Calculated properties

| Formula | Space group | System | measured | Method | Result |
|---|---|---|---|---|---|
| ZrCl | P4/nmm | - | - | r2SCAN+rVV10 | net magnetic moment μ 0.00 μB per atom |
| TiCaO$_3$ | R$\bar{3}$ | - | TiCaO3 (orthorhombic perovskite, Pnma): band gap = 3.62 eV (powder, 300 K, UV-vis diffuse reflectance) | HSE06 | computed bandgap energy 5.43 eV |
| Ru$_2$YbGe$_2$ | I4/mmm | - | - | r²SCAN | V/N 17.7 Å^3/atom |
| HeBiCl$_3$ | R3c | - | - | r2SCAN+rVV10 | ΔE$_f$ -0.92 eV atom⁻¹ |
| Nb$_2$Ta$_2$KO$_6$ | P4/mmm | - | - | r²SCAN | crystallographic density D$_x$ 8.07 g/cc; energy relative to competing phases 9 meV/atom; energy of cohesion 6.77 eV atom⁻¹; Fermi-level density of states 0.20 per eV per atom |
| AlIn$_2$NaF$_6$ | Fm$\bar{3}$m | - | - | HSE06 | V/N 14.8 Å^3/atom |
| Tc$_2$ReTa$_3$ | P4/mmm | - | - | r²SCAN | ΔE$_f$ -0.56 eV atom⁻¹ |
| SnHf$_2$GeTe$_6$ | Cm | gap: G0W0, wavelength: 1064, thickness: 500 | - | r2SCAN+rVV10 | computed Kane energy E$_P$ of the lowest direct interband transition 0.01 eV |
| AuSeBr | P2$_1$/c | - | - | HSE06 | computed bandgap energy 1.41 eV |
| Al$_2$CuTi | P4/mmm | - | - | PBEsol with the coupling to phonons | γ 5.23 mJ/(mol K²) |
| AuLi$_3$H | Pm$\bar{3}$m | - | - | r²SCAN | ΔE$_f$ -0.41 eV atom⁻¹ |
| WS$_2$ | P$\bar{6}$m2 | - | - | r2SCAN+D4 | CBM effective mass 0.58 m0 |